Computed values

Formula  Space group  Method  Bulk modulus [GPa]  experiment
Co2PdAl4  I4/mmm  r2SCAN  141  -
Fe2Rh3BeAl4  P4/mmm  r2SCAN  175  -
Co2TiSi  P6_3/mmc  r2SCAN  184  -
TiNiSn (titanium nickel tin)  P6_3mc  r2SCAN  132  TiNiSn (F-43m): bulk modulus 124.9 GPa
BaIn  Cmcm  PBEsol  20  -
Ni5O4(AsO4)2  C2  r2SCAN+U  113  -
FeMoCl6  P-62m  r2SCAN+U+rVV10  15  -
RhIrAl2  P4/mmm  r2SCAN  234  -
In2SiTe5  C2  r2SCAN+rVV10  21  -
K12Ti13Te26  R-3  PBEsol  32  -
Mn2Rh4SnGe  P4/mmm  r2SCAN  196  -
BeB4O6(OH)2  P21  r2SCAN  139  -
Ca2Mg3CdNiS7  R3m  r2SCAN  77  -
CdIn2GeAs4  I-4  r2SCAN+rVV10  61  -
Ti3Mn3GeSi2  P-62m  PBEsol  200  -
Y3In2  P4/mbm  r2SCAN  60  -
TaReB  Pmma  r2SCAN  330  -
CuFeO2 (cuprous ferrite)  R-3  r2SCAN+U  38  CuFeO2 (R-3m): bulk modulus 148 GPa (powder, high-pressure X-ray diffraction)
FeB3  P2_1/m  r2SCAN  283  -
Mn2Os2O7  I4122  r2SCAN+U  162  -
W3O8  P-1  r2SCAN+U  29  -
Mg7Mn5V4O16  P4mm  r2SCAN+U  167  -
GeSb6I2  P-3m1  r2SCAN+rVV10  26  -
NiFeHTeO6  P2_1  r2SCAN+U  152  -